First-principles data

Within rev-vdW-DF2, Ge4 S1 Se3 [Pmc21] (-3% strain applied along the [100] axis) is found to have a computed smallest direct gap of 0.833 eV.

Within PBE+U, rubidium gadolinium tungsten oxide (RbGdW2O8) [C2/c] is found to have a largest spin moment on one atom of 6.840 μB.

Within PBEsol, cadmium magnesium sulfide (CdMgS2) [R3m] is found to have a density of 3.519 g/cm³, a mean distance to the nearest neighbour of 2.474 Å, a lattice constant a of 4.074 Å, a lattice constant c of 39.56 Å and a mean distance from the Mg site to its 4 nearest neighbours of 2.460 Å.

Within PBE+D3(BJ), S2 Se4 Sn2 V1 [Cm] ((001) plane strained biaxially by +2.25%) is found to have a longest distance from V to its first shell of neighbours of 2.584 Å and a strain normal to the (001) plane of -2.759 %.

When Ca (Fm-3m) at ambient pressure is measured, the volume is 43.63 Å³/atom (299 K, diffraction). fcc Ca (external pressure of 8 GPa) was studied in PBE, where its volume equals 32 Å³ per atom.

Within PBE, La1 S1 Se1 Tl1 [R3m] is found to have a formation energy of -1.5 eV per atom.

Within PBEsol, As5 C2 Nb6 W1 [P3m1] is found to have a density of states within about 0.4 eV of the Fermi level of 0.387 states/eV per atom.

Within SCAN, ruthenium cobalt nickel silicide (RuCo2NiSi8) [P2/m] (+1% biaxial strain parallel to (001), zero out-of-plane strain) (remark: doubtful: the average over energy may be far from the value at the Fermi level itself, and can even change the other way) is found to have a density of states within about 0.4 eV of the Fermi level of 0.324 states/eV per atom.

In the lab, unstrained SrSi2 (I41/amd) shows a volume of 22.63 Å³/atom (diffraction). β-SrSi2 [I41/amd] (-1.5% biaxial strain in the (110) plane) was studied in PET-OMat-S (machine-learned potential), where its volume equals 23 Å³ per atom.

copper gallium oxide (CuGaO2) [Pna21] was studied in r2SCAN+D3(BJ) (remark: doubtful: it includes the strain energy of another functional's geometry), where its formation energy equals -1.4 eV per atom.

Within r²SCAN, La2CoTi3O10 [I-4m2] is found to have a net magnetic moment of 0.2 μB per atom.

Within PET-OMat-S (machine-learned potential), ScAlP2 [R3m] is found to have a shear modulus (Hill average) of 16.68 GPa, a Young's modulus (Hill average) of 46.24 GPa, an elastic constant C11 of 98.45 GPa, an elastic constant C12 of 45.48 GPa, an elastic constant C13 of 48.65 GPa and an elastic constant C33 of 130.4 GPa.